formula  space group  experimental value  theory  result
PtHgF6  C2/m, no. 12  -  HSE  computed Eg^dir 3.71 eV
TcWK2O6  P4/mmm, no. 123  -  HSE  computed Eg^dir 2.46 eV; density 6.30 g/cm³
Hg3Tl2Se4  C2/c, no. 15  optical gap 1.57 eV (at an unstated temperature)  HSE  computed Eg^dir 2.11 eV
RhCuRb2Br6  I4/m, no. 87  -  HSEsol  computed Eg^dir 1.88 eV; density 5.00 g/cm³; energy relative to competing phases 59 meV per atom
Rb2RhH5  Fmm2  -  r²SCAN  computed Eg^dir 1.76 eV
La2TeO6  Fm-3m, no. 225  La2TeO6 (P212121): band gap 4.3 eV (powder, diffuse reflectance)  GGA-PBE  computed Eg^dir 3.45 eV
BiNa2K  Fm-3m, no. 225  -  HSEsol  computed Eg^dir 0.51 eV; density 4.11 g/cm³; energy relative to competing phases -9 meV per atom
vacancy-ordered double perovskite ZrCs2I6  -  -  GGA-PBE  computed Eg^dir 1.85 eV